Calculated properties

Si2GeSn (P3m1) | r2SCAN | volume per atom 23.9 Å³ per atom
orthorhombic Bi₃AlO₆ (Imm2) | PBE | computed Eg^dir 1.748 eV
Ba2Ta2O7 (Fd-3m) | PBEsol | mh* (harmonic average over directions) 0.981 m0
ScTaIn2As2 (F222), +1.5% biaxial strain in the (001) plane | PBEsol | length of lattice vector a 5.399 Å | unit-cell parameter b 9.255 Å | c-axis lattice parameter 9.269 Å | calculated density 8.682 g cm⁻³ | average nearest-neighbor distance 2.789 Å | shortest As–neighbor distance in the first coordination shell 2.790 Å
orthorhombic PdFePt₂Ni₄ (Pmmm) | LDA | calculated density 13.63 g cm⁻³ | average nearest-neighbor distance 2.511 Å | length of lattice vector a 3.560 Å | unit-cell parameter b 3.676 Å | c-axis lattice parameter 7.330 Å | avg. NN distance at the Pd site (12 neighbors) 2.610 Å
monoclinic Co₃Ni₂Si₁₀ (C2/m) | PET-OMat-S (machine-learned potential) | bulk modulus B 155 GPa
NbPI (P-6m2) | vdW-DF-cx | average DOS within approximately ±0.2 eV of the Fermi level 0.663 states/eV per atom
trigonal MgCuO₂ (P3m1) | CHGNet 0.3.0 (machine-learned potential) | Voigt–Reuss–Hill shear modulus 18.16 GPa | Young's modulus E in the Hill approximation 51.38 GPa | single-crystal elastic constant C11 147.1 GPa | single-crystal elastic constant C12 108.7 GPa | single-crystal elastic constant C13 88.14 GPa | single-crystal elastic constant C33 95.72 GPa
rhombohedral Al₂Se₃ (R3), +2.25% biaxial strain parallel to (0001), zero out-of-plane strain | PBE+D4 | mh* (harmonic average over directions) 1.300 m0 | strain-induced change in total energy 7.690 meV/atom | average in-plane stress (tensile positive) 2.144 GPa
Ge2BiSbTe5 (R3m) | MACE-MPA-0 (machine-learned potential) (remark: doubtful: it includes the strain energy of another functional's geometry) | ΔEf -0.16 eV per atom
rhombohedral TaNiSi₄ (R-3m) | WC | average DOS within approximately ±0.2 eV of the Fermi level 0.468 states/eV per atom
C40 MoSi₂, +1.6% uniaxial strain parallel to [1-100] | PBEsol | strain averaged over the two transverse directions -0.296 %
bcc Fe (Im-3m) | RPBE | volume per atom 11.8 Å³ per atom; vs measured: volume = 11.73 Å³/atom (diffraction)
monoclinic Pd₄SiGe₃ (Pm), fixed Ni₄SiGe₃ cell | revPBE | average DOS within approximately ±0.2 eV of the Fermi level 0.195 states/eV per atom
hexagonal MoSSe (P-6m2), biaxially strained by -2.25% in the (0001) plane | LDA | CBM effective mass 0.44 m0
tetragonal rutile SnO₂ | PBEsol (remark: without LO-TO splitting) | highest optical phonon frequency at Γ 733 cm⁻¹; vs measured: highest zone-centre phonon = 777 cm⁻¹ (rutile, single crystal, B2g mode)
rhombohedral MgZnSn₂O₆ (R3), biaxially strained by +1% in the (11-20) plane | PBE | CBM effective mass 0.23 m0
orthorhombic Fe₃Cu₅ (Pmm2) | MACE-MPA-0 (machine-learned potential) | Voigt–Reuss–Hill shear modulus 47.98 GPa | Young's modulus E in the Hill approximation 128.7 GPa
SnSiC2 (P63mc) | PBEsol | CBM effective mass 0.35 m0
Sb₂Te₃, ultrathin sheet, uniaxial strain of +2% in the sheet plane, transverse to the shortest primitive vector | PBE | IP 4.71 eV
Sc2InN3 (P-3m1) | PBEsol | computed Eg^dir 2.059 eV
orthorhombic Ba₂PbSb₂ (Cmc2₁) | PET-OMat-S (machine-learned potential) (remark: without LO-TO splitting) | highest optical phonon frequency at Γ 125 cm⁻¹
orthorhombic WMoN₂ (Pmm2), biaxially strained by +2% in the (001) plane | PBE | length of lattice vector a 2.927 Å | unit-cell parameter b 2.935 Å | c-axis lattice parameter 4.914 Å | calculated density 12.11 g cm⁻³ | average nearest-neighbor distance 2.195 Å | shortest N–neighbor distance in the first coordination shell 2.163 Å
Pb2ZrHfO6 (Pmm2) | PBE | computed Eg^dir 2.614 eV